We ran HSE06 on O3-sodium cobalt oxide [R-3m] and found that its calculated smallest direct gap is 4.250 eV.
When zinc-blende boron phosphide is calculated with GW (G0W0@PBE), the calculated smallest direct gap is 4.309 eV. In the lab, BP (F-43m) shows a smallest direct gap of 4.25 eV (film, photo- and electroreflectance).
When ordered AlSe₀.₅S₀.₅ [R3m] is calculated with PBE0@PBE, the calculated smallest direct gap is 3.989 eV.
We ran HSE06@PBE on ZnHF [F-43m] and found that its calculated smallest direct gap is 3.291 eV.